Simulation summary

* Ti6HfNb2In3 in #65, ε_biax = +2.4% in the (001) plane: HSE12+SOC computed energy band gap 0.00 eV
* yttrium sulfide fluoride in #187, fixed YSeF cell: hybrid DFT (HSE06) computed energy band gap 2.87 eV
* NaLuPo2 in R-3m, +0.8% uniaxial strain along [11-20]: hybrid DFT (HSE06) computed energy band gap 1.69 eV
* D03 Fe3Ga in Fm-3m, at 6 GPa: HISS computed energy band gap 0.00 eV
* TaSiCSn in #160: DFT (r2SCAN) computed energy band gap 0.00 eV
* BaCuSb in Cmcm: hybrid DFT (HSE06) computed energy band gap 0.33 eV
* strontium plumbate in #12: DFT (r2SCAN) computed energy band gap 1.26 eV; vs observed: SrPbO3 (Pnma): band gap 1.76 eV (optical)
* ScNbO4 in C2/m: DFT (PBEsol) computed energy band gap 3.26 eV; vs observed: ScNbO4 (monoclinic wolframite-type, P2/c): band gap 4.8 eV (powder, UV-vis diffuse reflectance)